DFT results

[HSE06] GaLaO3 [Imma]: volume per atom = 11.7 Å³/atom [measured: GaLaO3 (Pnma): volume 11.74 Å³/atom (diffraction)]
[PBEsol] PbAu [P6_3/mmc] (remark: without LO-TO splitting): maximum zone-center phonon frequency (no LO-TO splitting) = 146 cm^-1
[r²SCAN+D3(BJ)] C7H9N [Fdd2], at 0.5 GPa: theoretical smallest valence-to-conduction band gap at the same k-point = 4.370 eV
[PET-OMat-S (machine-learned potential)] Cu6MnTiSc4 [P-3m1]: volume per atom = 15.8 Å³/atom
[optB88-vdW] Zn2CaO3 [Immm]: volume per atom = 11.8 Å³/atom
[rev-vdW-DF2] AlSeF [P-1], using the AlTeF cell parameters: theoretical smallest valence-to-conduction band gap at the same k-point = 2.459 eV
[MACE-MPA-0 (machine-learned potential)] CoNiMn2 [P-6m2]: elastic stiffness coefficient c44 = 80.55 GPa, VRH Poisson's ratio = 0.267, longitudinal sound speed in the polycrystalline material = 5.822 km/s, polycrystalline shear wave velocity = 3.282 km/s, elastic Debye temperature θ_D = 493.4 K
[r2SCAN] NiCoRuSi6 [Imm2]: maximum first-shell bond length around silicon = 2.906 Å
[PET-OMat-S (machine-learned potential)] Ga4InSb2As3 [Imm2]: lowest q = 0 optical phonon frequency ν_opt (minus sign if imaginary) = 38.50 cm^-1
[SevenNet-0 (machine-learned potential)] Ni2Pt3GeSi4 [Amm2] (remark: doubtful: it relaxed to a cell whose proportions differ from the given one's by over 8%; without LO-TO splitting): maximum zone-center phonon frequency (no LO-TO splitting) = 431 cm^-1
[rSCAN] LiPd2Sb [Fm-3m], on the lattice of YPd2Sb: theoretical E_gap = 0.00 eV
[MS-PBEl] Sn2TiS3Se3 [R3], uniaxially strained by -2% along [11-20] (remark: doubtful: the gap is so narrow that the bands may be crossed or inverted): theoretical E_gap = 0.14 eV
[GW (G0W0 from HSE06)] Ge2ZrSnO6 [P4/mmm]: strong optical absorption onset E_onset at 10 μm⁻¹ = 3.448 eV, R at 589 nm = 21.81 %, n at 589 nm = 2.753, 589 nm extinction coefficient = 0.000, n at 193 nm = 1.226, 193 nm extinction coefficient = 1.803
[GW (G0W0 from PBEsol)] Cs2SiF6 [Fm-3m], biaxially strained by -2% in the (111) plane: theoretical smallest valence-to-conduction band gap at the same k-point = 10.83 eV
[r²SCAN+SOC] RhVTi [P2/c], biaxially strained by +1.5% in the (001) plane: theoretical E_gap = 0.00 eV
[HSE06+D3] ZrP2O6H2 [P-3m1], biaxially strained by +1.6% in the (0001) plane (remark: doubtful: two programs disagree under rev-vdW-DF2): c-axis lattice parameter = 5.381 Å [measured: unstrained ZrP2O6H2 (P-3m1): a = 5.418, c = 5.579 Å (diffraction)]
[mBJ] YGeTaO6 [P312], biaxially strained by -2% in the (0001) plane: median photon energy of the optical transitions = 10.80 eV
[HSE06] MoTaTi2C3 [P-1], biaxially strained by +1% in the (010) plane: theoretical E_gap = 0.00 eV
[PET-OMat-S (machine-learned potential)] IrLuSi3 [I4mm]: enthalpy of formation = -0.71 eV atom⁻¹
[HSE06] BaIrBi2 [Cmcm] (remark: doubtful: it includes the strain energy of another functional's geometry): enthalpy of formation = -0.53 eV atom⁻¹
[HSE03] ScInB2N4 [P3m1], using the InAlB2N4 cell parameters: strong optical absorption onset E_onset at 10 μm⁻¹ = 3.917 eV, R at 589 nm = 19.30 %, n at 589 nm = 2.567, 589 nm extinction coefficient = 0.000, n at 193 nm = 2.550, 193 nm extinction coefficient = 0.998
[MACE-MPA-0 (machine-learned potential)] NiCoBa2Sb2 [P-6m2]: Voigt–Reuss–Hill shear modulus = 19.41 GPa, modulus of elasticity (Hill average) = 50.93 GPa, elastic stiffness coefficient c11 = 79.93 GPa, elastic stiffness coefficient c12 = 49.85 GPa, elastic stiffness coefficient c13 = 22.92 GPa, elastic stiffness coefficient c33 = 65.38 GPa
[PBEsol] PdCaP [Pmc2_1]: volume per atom = 19.3 Å³/atom
[HSE06] Ru8Si [I4/mmm], uniaxially strained by +1.2% along [110]: N(E) within ~0.2 eV of E_F = 0.626 states/eV per atom, E_strain = 2.164 meV atom⁻¹, uniaxial stress σ (positive in tension) = 4.366 GPa
[PBEsol+DMFT] Zn2SbTi3O8 [R-3m], biaxially strained by +2% in the (10-10) plane: largest local d moment surviving at long times in the paramagnet = 0.341 μB, largest instantaneous d-electron local moment = 1.337 μB, effective mass enhancement = 1.575
[PBEsol] Pd6Sc3Lu2Y [Immm], uniaxially strained by -0.5% along [001]: volume per atom = 18.7 Å³/atom
[MACE-MPA-0+D3(BJ) (machine-learned potential)] RuSrTeO6 [P312], biaxially strained by -0.75% in the (0001) plane: volume per atom = 14.3 Å³/atom
[HSE06] Hg2Cs2Te3 [C2/m]: enthalpy of formation = -0.68 eV atom⁻¹
[LDA] Pt3Ge [I4/mcm], at p = 6 GPa: theoretical E_gap = 0.00 eV
[r2SCAN] SnIrHf [F-43m]: N(E) within ~0.2 eV of E_F = 1.205 states/eV per atom, Fermi velocity averaged over the Fermi surface = 2.843 10⁵ m/s, total-energy difference E − E_P-62m = -46.00 meV atom⁻¹
[PBEsol] Fe2CrCSn [P4/mmm], +2% (001) biaxial strain, out-of-plane dimension fixed: N(E) within ~0.2 eV of E_F = 0.772 states/eV per atom, spin polarization near the Fermi level = -28.06 %, largest single-site spin moment (m_max) = 1.461 μB, orbital magnetic moment μ_L of the most magnetic species = 0.026 μB, E_strain = 9.492 meV atom⁻¹, average in-plane stress (σ_xx + σ_yy)/2 (tensile > 0) = 7.619 GPa
[r2SCAN] GaCu4Y5 [P4/mmm], uniaxially strained by +1.2% along [001]: mean transverse strain ε_trans = -0.332 %